Simulation summary

We ran PET-OMat-S (machine-learned potential) on RuBiFe2O6 (R3) (remark: not the ground state; without LO-TO splitting) and found that its maximum zone-center phonon frequency (no LO-TO splitting) is 554 cm-1. When tetragonal PTO (under biaxial strain of +3.6% in the (100) plane, other dimensions fixed) is calculated with DFT (PBEsol) (remark: without LO-TO splitting), the maximum zone-center phonon frequency (no LO-TO splitting) is 708 cm-1. Measurements on unstrained PbTiO3 (tetragonal, P4mm) find a highest zone-centre phonon of 794 cm⁻¹ (single crystal, A1(LO3) mode, Raman). When C15 ScAl2 (Fd-3m) is calculated with PET-MAD-S 1.6 (machine-learned potential) (remark: without LO-TO splitting), the maximum zone-center phonon frequency (no LO-TO splitting) is 466 cm-1. We ran rev-vdW-DF2 on MoSeTe (P6_3mc) (P = 4 GPa) (remark: without LO-TO splitting) and found that its maximum zone-center phonon frequency (no LO-TO splitting) is 323 cm-1. When ordered GaP0.5Sb0.5 (R3m) is calculated with DFT (PBE) (remark: without LO-TO splitting), the maximum zone-center phonon frequency (no LO-TO splitting) is 328 cm-1. We ran MACE-MPA-0 (machine-learned potential) on LiFeNO4 (Pnma) (remark: not the ground state; without LO-TO splitting) and found that its maximum zone-center phonon frequency (no LO-TO splitting) is 945 cm-1. When NaLuAl4 (Pm) is calculated with PET-MAD-S 1.6 (machine-learned potential) (remark: doubtful: it relaxed to a cell whose proportions differ from the given one's by over 8%; without LO-TO splitting), the maximum zone-center phonon frequency (no LO-TO splitting) is 311 cm-1. We ran MACE-MPA-0 (machine-learned potential) on CdZn3O4 (P4/mmm) (remark: without LO-TO splitting) and found that its maximum zone-center phonon frequency (no LO-TO splitting) is 495 cm-1. We ran PET-MAD-S 1.6 (machine-learned potential) on rutile SnO2 (P42/mnm) (remark: without LO-TO splitting) and found that its maximum zone-center phonon frequency (no LO-TO splitting) is 760 cm-1. Experimentally, SnO2 (P42/mnm) has a highest zone-centre phonon of 781 cm⁻¹ (Raman). We ran DFT-LDA on ordered Sc0.5Ga0.5N (R-3m) (remark: without LO-TO splitting) and found that its maximum zone-center phonon frequency (no LO-TO splitting) is 657 cm-1. We ran WC on cubic cesium lead fluoride (Pm-3m) (ε_biax = +1% in the (001) plane) (remark: without LO-TO splitting) and found that its maximum zone-center phonon frequency (no LO-TO splitting) is 204 cm-1. We ran PET-OMAD-S (machine-learned potential) on NaTlSb2Te4 (C2/m) (remark: without LO-TO splitting) and found that its maximum zone-center phonon frequency (no LO-TO splitting) is 153 cm-1. When In5Ga2SbAs6 (R3m) is calculated with PET-OMAD-S (machine-learned potential) (remark: without LO-TO splitting), the maximum zone-center phonon frequency (no LO-TO splitting) is 247 cm-1. When ZnSiN2 (R3m) (on the lattice of ZnGeN2) is calculated with PBE+D3 (remark: without LO-TO splitting), the maximum zone-center phonon frequency (no LO-TO splitting) is 916 cm-1. We ran PBE+D3(BJ) on HfTe2 (hafnium ditelluride) (P-3m1) ([1-100] axis strained uniaxially by -1.5%) (remark: without LO-TO splitting) and found that its maximum zone-center phonon frequency (no LO-TO splitting) is 187 cm-1. We ran MACE-MPA-0 (machine-learned potential) on CdCu5O6 (P3m1) (remark: without LO-TO splitting) and found that its maximum zone-center phonon frequency (no LO-TO splitting) is 488 cm-1.